Calculated properties

Task: estimate the MACE-MPA-0 (machine-learned potential) result for Tl3Cl2Br in P-6m2.
Answer: bulk modulus 19 GPa

Task: estimate the r2SCAN result for GaAs in P63/mmc.
Answer: bulk modulus 79 GPa
In the lab, GaAs (cubic, F-43m) shows a bulk modulus of 75 GPa.

Q: What does GFN1-xTB (tight binding) give for ordered Sn0.875Ge0.125 in P-43m?
A: The bulk modulus is 61 GPa.

Q: What does SevenNet-l3i5 (machine-learned potential) give for ordered Zr0.4Ti0.6N in C2/m?
A: The bulk modulus is 244 GPa.

Task: estimate the MACE-MPA-0 (machine-learned potential) result for MgAl2HfO6 in P4/mmm.
Answer: bulk modulus 199 GPa

Q: What does SevenNet-0 (machine-learned potential) give for KVTe2 in R3m?
A: The bulk modulus is 34 GPa.

Q: What does PBE give for In2AlP3 in P3m1?
A: The bulk modulus is 66 GPa.

Task: estimate the PBE result for α-Cr (remark: doubtful).
Answer: bulk modulus 260 GPa
Experiment gives it a bulk modulus of 162.9 GPa (bcc, 300 K).

Q: What does PET-OMat-S (machine-learned potential) give for BaSrIn4As4 in P-3m1?
A: The bulk modulus is 41 GPa.

Task: estimate the PBEsol result for PtCoSi2 in P4/mmm.
Answer: bulk modulus 221 GPa

Q: What does SevenNet-l3i5 (machine-learned potential) give for CdInScO4 in R3m?
A: The bulk modulus is 132 GPa.

Task: estimate the EAM (force field) result for Co3Ni4Fe in P2/m.
Answer: bulk modulus 171 GPa

Q: What does SevenNet-l3i5 (machine-learned potential) give for CuAlSb4O12 in P2/m?
A: The bulk modulus is 133 GPa.

Task: estimate the LDA result for Ga3AlAs3Sb in Pmm2.
Answer: bulk modulus 69 GPa

Task: estimate the PBEsol result for β-SiC.
Answer: bulk modulus 221 GPa
Experiment gives it a bulk modulus of 224 GPa (β (cubic)).

Q: What does MACE-MPA-0 (machine-learned potential) give for Zn2GaAl3O8 in R-3m?
A: The bulk modulus is 184 GPa.

Q: What does r2SCAN give for rock-salt ScN in Fm-3m?
A: The bulk modulus is 215 GPa.
In experiments on ScN (Fm-3m), the bulk modulus is 221 GPa (powder, synchrotron XRD in a diamond anvil cell to 53.9 GPa).

Task: estimate the LDA result for ordered InSb0.75P0.25 in P-43m.
Answer: bulk modulus 52 GPa

Q: What does PET-MAD-S 1.6 (machine-learned potential) give for ZrNb3N4 in R-3m?
A: The bulk modulus is 239 GPa.

Task: estimate the PET-MAD-S 1.6 (machine-learned potential) result for ordered In0.5Sc0.5N in Pna21.
Answer: bulk modulus 133 GPa

Q: What does PBEsol+D3(BJ)-ATM give for ordered InP0.5Sb0.5 in P-4m2?
A: The bulk modulus is 57 GPa.

Q: What does PET-OMat-S (machine-learned potential) give for Cd2ZnTe3 in I-4m2?
A: The bulk modulus is 37 GPa.

Q: What does SevenNet-0 (machine-learned potential) give for L10 CoPt in P4/mmm?
A: The bulk modulus is 213 GPa.

Q: What does GFN1-xTB (tight binding) give for GeSi2 in P-3m1?
A: The bulk modulus is 79 GPa.